r2SCAN+rVV10 run on copper aluminum ditelluride (P-4m2) finished: net magnetic moment μ = 0.00 μB/atom
PBEsol+DMFT at 600 K with no U on the anions, paramagnetic, at long wavelengths run on orthorhombic perovskite samarium orthoferrite finished: long-wavelength refractive index from DMFT = 2.15
r2SCAN, from the Fermi surface run on A15 Nb3Si finished: average plasma frequency = 3.94 eV
strained cells' levels (r2SCAN, without spin-orbit coupling) run on orthorhombic BeSiN2 (Pna21), temperature: 300, bands: hse06, carriers: holes, doping: 19 finished: hole deformation potential = 3.0 eV
Boltzmann equation in r2SCAN+rVV10 run on ordered In0.75Ga0.25S (Pm), temperature: 300 finished: directionally averaged lattice thermal conductivity κ_L at 300 K from the r2SCAN phonon BTE = 5.37 W/(m·K), smallest principal value of the lattice thermal conductivity tensor at 300 K from r²SCAN with van der Waals interactions = 3.08 W/(m·K), r2SCAN+rVV10 anisotropy ratio (max/min) of the lattice thermal conductivity at 300 K = 2.4, r2SCAN+vdW average phonon linewidth-to-frequency ratio at 300 K = 1.6 %, fractional contribution of intermode tunnelling to κ_ph at T = 300 K from the phonon Boltzmann equation in r2SCAN = 2.00 %
r2SCAN+D4 run on Bi4As4O11S (Pc) finished: volumetric mass density = 6.99 g/cc, energy above the lowest-energy combination of other phases = 19 meV atom⁻¹
hybrid DFT (HSE06) run on Y3ScO6 (Ia-3) finished: formation energy = -3.70 eV atom⁻¹
DFT (r2SCAN) run on zirconium nitride (P63/mmc) finished: volumetric mass density = 7.23 g/cc, energy above the lowest-energy combination of other phases = -92 meV atom⁻¹, cohesive energy E_c = 7.19 eV atom⁻¹, density of states at the Fermi level = 0.10 per eV per atom [lab value: ZrN (NaCl type, Fm-3m): cohesive energy 7.48 eV per atom; ZrN (cubic, Fm-3m): density 7.3 g/cm³ (293 K)]
anisotropic Eliashberg theory in r2SCAN run on Zr6PtPb2 (P-62m) finished: r2SCAN superconducting critical temperature from the anisotropic Eliashberg equations = 1.2 K
hybrid DFT (HSE06) run on Mg2BN2Cl (P-6m2) finished: mean atomic volume = 13.4 Å³ per atom [lab value: Mg2BN2Cl (Pbca): volume 14.26 Å³/atom (diffraction)]
r2SCAN+rVV10 run on CsDyBi2Se5 (Pnma) finished: formation energy = -1.17 eV atom⁻¹
DFT (r2SCAN) run on Ca2Y6SbSe7 (P63/mmc) finished: ratio of the second-largest to the largest principal plasma energy = 1, solar absorption efficiency of a flat surface = 54 %, visible light transmittance of a film 200 nm thick = 1 %, −ε_1/ε_2 at 555 nm = 0.00, reflectivity at 555 nm = 16 %, polarization contrast in reflectance at 555 nm = 10 points
r2SCAN with the gap of HSE06, with independent particles run on Sc3Hf4Ir4Pt3Sb7 (Imm2) finished: imaginary part of the film's refractive index at 365 nm = 2.43, optical constant n of the film at a wavelength of 365 nm = 4.12
DFT (r2SCAN) run on SrSn2Sb2 (R-3m), (0001) surface finished: specific surface energy = 0.21 J/m²
DFT (r2SCAN) run on KTlRe2O8 (I-4) finished: net magnetic moment μ = 0.00 μB/atom
DFT (r2SCAN) run on CaTiO3 (Pbcm) finished: net magnetic moment μ = 0.00 μB/atom
r2SCAN+rVV10 run on ruthenium(II) iodide (P-3m1) finished: incompressibility = 33 GPa
DFT (r2SCAN) run on hexagonal close-packed rhenium finished: volumetric mass density = 21.06 g/cc, cohesive energy E_c = 7.39 eV atom⁻¹, density of states at the Fermi level = 0.709 per eV per atom [lab value: density 21.04 g/cm³ (hexagonal close-packed), cohesive energy 791 kJ/mol (enthalpy of atomization)]
DD-r2SCANH run on PdF2-type magnesium fluoride finished: calculated VBM–CBM gap = 13.43 eV [lab value: MgF2 (P42/mnm): band gap 12.0 eV]
Boltzmann equation in PET-MAD, on a structure that the potential relaxed and DFT didn't run on KLa2Ga3GeAs4O2 (P21/m), temperature: 300 finished: isotropic average of the lattice thermal conductivity κ_l at 300 K from MLP-based BTE calculations = 4.91 W/(m·K), lattice thermal conductivity (LTC) along the highest-LTC direction, MLFF-based BTE, 300 K = 6.66 W/(m·K), lattice thermal conductivity along the least conductive direction at 300 K (BTE, machine-learned potential) = 2.20 W/(m·K), lattice thermal conductivity anisotropy ratio κ_max/κ_min at 300 K (BTE, machine-learned potential) = 3.03, Tr(κ_L)/3 of the isotope-pure crystal at 300 K from the phonon Boltzmann equation with an ML interatomic potential = 4.95 W/(m·K), mean relative phonon linewidth at 300 K (BTE, machine-learning potential) = 1.26 %
DFT (r2SCAN) run on HfTaN2 (P63/mmc) finished: mean atomic volume = 11.1 Å³ per atom
r2SCAN+rVV10 run on Zr2Co2SnTe(201) slab (P-4m2), no spin (remark: may be polar) finished: specific surface energy = 2.10 J/m²
r2SCAN+D4 run on tantalum hemicarbide (R-3m) finished: calculated VBM–CBM gap = 0.00 eV [lab value: Ta2C (hexagonal L'3 type, P63/mmc): band gap 0 eV (a metal, no gap)]
DFT-PBEsol run on La4AuIn (P4/mmm) finished: mean atomic volume = 29.1 Å³ per atom